MEAM (force field) predicts that L10 NiPd has a volume of 13.1 Å³/atom.
PBEsol predicts that an ordered SrCaSi$_{0.5}$Ge$_{0.5}$(100) slab (No. 31) (9.8 Å film) has an ionization energy of 2.90 eV.
WC gives Fe3Ni2 (R-3m) a net magnetic moment of 1.87 μB/atom. When Fe0.6Ni0.4 (alloy, Fm-3m) is measured, the saturation moment per atom is 1.82 μB.
PBE predicts that a neutral missing O atom (next to 1 Sc and 2 Ta) in TaScO$_4$ (No. 65) (24-atom cell, from the pure elements) has a formation energy of 6.28 eV.
PBEsol gives a Ti substitutional on Al in ordered In$_{0.5}$Ga$_{0.5}$AlO$_3$ (No. 164) (1 in 8) (remark: doubtful: the moment doesn't fit the electron count, so bands are partly filled on this k-mesh) a net spin moment of the cell of 0.682 μB and a largest spin moment on one atom of 0.489 μB.
r2SCAN+rVV10 gives a MoPt2-type Ni$_2$V(001) slab (3.8 Å film) (remark: doubtful: it includes the strain energy of another functional's geometry) a surface energy of 3.29 J/m2.
PET-OMat-S (machine-learned potential) gives neutral antisite Cu on the Co sublattice in CuCo (No. 187) (36-atom cell, Cu-rich) a formation energy of 0.23 eV.
PBE predicts that GaInAsSb (R3m) has a density of states within about 0.4 eV of the Fermi level of 0.121 states/eV per atom.
PBE+D3(BJ) gives a nanosheet of α-V$_2$O$_5$ (2 layers) a mean distance to the nearest neighbour of 1.695 Å, a height between the outermost atoms of 8.744 Å and a mean spacing of the layers of 4.503 Å.
LDA gives the (110) surface of stishovite (SiO2) (P42/mnm) (15.0 Å film) an electron affinity of 4.43 eV. When SiO2 (amorphous) is measured, the electron affinity is 0.9 eV (298 K).
WC predicts that the (001) surface of rock-salt MgS (Fm-3m) (15.5 Å film) has an electron affinity of 2.65 eV.
HSE06 gives the (100) surface of ScNbSi2 (Pmn21) (3.7 Å film) (remark: doubtful: the step to a band edge, which was taken from another method's bands, may not hold here) an ionization energy of 4.17 eV.
PBE gives a S substitutional on Br in ordered Cs$_{0.25}$K$_{0.75}$Br (No. 229) (1 in 16) a substitution energy of 2.95 eV.
PBEsol predicts that a Sn$_3$Mg$_2$O$_8$(100) slab (No. 12) (9.9 Å film) has an electron affinity of 3.88 eV.
PBE gives a nanosheet of ordered B$_2$CSe$_{0.5}$S$_{0.5}$ (remark: doubtful) an ionization energy of 4.13 eV.
PET-OMAD-S (machine-learned potential) predicts that the (100) surface of TiPtSi2 (Pmn21) (8.0 Å film) has a surface energy of 1.36 J/m2.
LDA gives beta-BeO a theoretical widest gap near the Fermi level of 7.189 eV and a theoretical gap between filled and empty levels of 7.189 eV. Experiment gives BeO (wurtzite, P63mc) a band gap of 10.6 eV.
PBE predicts that the (100) surface of RhAuPb4 (I422) (7.1 Å film) has a theoretical band gap of 0.00 eV.
PBE+D3(BJ) predicts that ordered Hf$_{0.6}$Ti$_{0.4}$Se$_{1.2}$Te$_{0.8}$ (No. 156) has a lattice constant a of 3.691 Å and a lattice constant c of 31.31 Å.
r²SCAN gives neutral antisite Al on the In sublattice (next to 1 As and 3 Sb) in ordered In$_{0.4}$Al$_{0.6}$As$_{0.4}$Sb$_{0.6}$ (No. 8) (30-atom cell) a theoretical widest gap near the Fermi level of 0.954 eV and a theoretical gap between filled and empty levels of 0.954 eV.
LDA predicts that Cu6BrCl5 (P31m) has a volume of 18.5 Å³/atom.
PBE predicts that the (10-10) surface of TaAl (R-3m) (5.9 Å film) has a density of states within about 0.2 eV of the Fermi level of 0.897 states/eV per atom.
LDA predicts that the (111) surface of Cs2SeBr6 (Fm-3m) (12.3 Å film) has an electron affinity of 4.48 eV.
PBEsol predicts that a tetragonal TiSrO$_3$(100) slab (11.0 Å film) has a surface energy of 1.07 J/m2.